DFT results

1. C15 NbCr2 [Fd-3m]: MACE-MPA-0 (a learned potential that was trained on PBE), at its own relaxed structure and not DFT's formation enthalpy -0.04 eV atom⁻¹ [measured: formation enthalpy -20.9 kJ/mol, or -0.0722 eV/atom (cubic, 298 K)]
2. B2 CuY: HSE06 hybrid DFT formation enthalpy -0.22 eV atom⁻¹ [measured: formation enthalpy -39 kJ/mol]
3. skutterudite iridium triantimonide: PBE0 formation enthalpy -0.53 eV atom⁻¹ [measured: formation enthalpy -182 kJ/mol, or -0.4716 eV/atom (powder, high-temperature direct synthesis calorimetry)]
4. 1T-titanium ditelluride: DFT-LDA formation enthalpy -0.72 eV atom⁻¹ [measured: formation enthalpy -50.9 kcal/mol]